Simulation summary

| formula | space group | system | functional | remark | result | experiment |
|---|---|---|---|---|---|---|
| LaInO3 | Pnma | on the lattice of LaMnO3 | DFT-HSE06 | - | calculated Eg^dir 5.620 eV | - |
| CO2 | #60 | at 4 GPa | HSE06+D3 | - | calculated Eg^dir 8.587 eV | - |
| CuInSnTeSe3 | #1 | - | DFT-r2SCAN | - | calculated Eg^dir 0.560 eV | - |
| SrSnHf2O6 | #146 | - | GW (G₀W₀@HSE06) | - | calculated Eg^dir 4.804 eV | - |
| CN | Pnnm | - | WC | - | calculated Eg^dir 4.639 eV | - |
| BiNbO4 | C2/c | - | TM | - | calculated Eg^dir 2.779 eV | BiNbO4 (P-1): band gap = 3.36 eV (powder, diffuse reflectance) |
| SnGe2SSe5 | #8 | +2.4% biaxial strain in the (001) plane | HSE06+D3 | - | calculated Eg^dir 1.244 eV; elastic strain energy 13.30 meV/atom; avg. in-plane stress (+ = tension) 3.424 GPa | - |
| Cd2HgS3 | #9 | - | PBEsol+D3 | - | calculated Eg^dir 0.469 eV | - |
| Li2AlGaSSe3 | P1 | - | DFT-r2SCAN | - | calculated Eg^dir 3.346 eV | - |
| CdZrO3 | #148 | - | HSE12s | - | calculated Eg^dir 5.287 eV | - |
| YbAsO4 | I41/amd | -1.5% uniaxial strain along [001] | DFT-PBEsol | 4f levels left out | calculated Eg^dir 3.779 eV | - |
| h-BN | #194 | -1.5% biaxial strain in the (0001) plane | DFT (LDA) | - | calculated Eg^dir 3.482 eV | BN (hexagonal (layered), P63/mmc): smallest direct gap = 6.42 eV (film, 300 K, photocurrent excitation spectroscopy) |